At the r2SCAN0 level, Pb2NbO2(SeO3)2Cl [P2_1] (geometry optimized with r2SCAN) shows a theoretical minimum direct band gap of 4.76 eV.
According to PET-OMAD, harmonic, on a structure that the potential relaxed and DFT didn't, AlB2-type magnesium diboride (remark: without LO-TO splitting) has a highest phonon wavenumber at q = 0 (without LO–TO splitting) of 741 cm-1.
At the B3LYP level, manganese(II) metasilicate clinopyroxene shows a bulk modulus of 75 GPa. In experiments on it, the bulk modulus is 102 GPa (clinopyroxene P21/c).
At the BEEF-vdW level, CaFe4Sb12 skutterudite shows a lattice parameter along the a axis of 9.270 angstrom. Experimentally, it has a = 9.171 Å (skutterudite).
According to revPBE, ZrSeS [P3m1] (remark: it relaxed far from the starting structure) has a lattice parameter along the a axis of 3.769 angstrom and a cell parameter along the c axis of 8.752 angstrom.
According to hybrid DFT (HSE06), Ba2ZnSi2O7 [C2/c] has a static relative permittivity of 9.5. In the lab, Ba2ZnSi2O7 (C2/c) shows a static permittivity of 7 (polycrystal, microwave measurement).
At the revPBE+D3 level, SrGa2S4 (strontium gallium sulfide) [Fddd] shows an ion-clamped dielectric constant of 5.37.
At the DFT (r2SCAN) level, FeOCl (iron(III) oxychloride) [Pmmn] shows a volume per atom of 16.8 Å³ per atom. Experiment gives FeOCl (Pmmn) a volume of 16.47 Å³/atom (diffraction).
According to HSEsol, chalcopyrite copper indium disulfide [I-42d] (remark: the highest of several in any direction) has a LO(Γ) frequency of 357 cm-1.
At the vdW-DF3-opt2 level, Mn3Sn [P6_3/mmc] shows a polycrystalline shear modulus G of 54.4 GPa, an E (polycrystalline average) of 143 GPa, an isotropic Poisson ratio ν of 0.313, a second-order elastic constant C11 of 228 GPa, a second-order elastic constant C12 of 94.0 GPa and a second-order elastic constant C13 of 64.4 GPa. Experiment gives it a C13 of 18.1 GPa (hexagonal kagome, antiferromagnetic, single crystal, 300 K, resonant ultrasound spectroscopy).
According to r2SCAN0, GdScO3 [Pnma] has a formation energy from the elements of -3.86 eV per atom.
At the r2SCAN-L level, Co3S4 [Fd-3m] (remark: in its own antiferromagnetic order) shows a net spin moment of 0.00 μ_B/atom.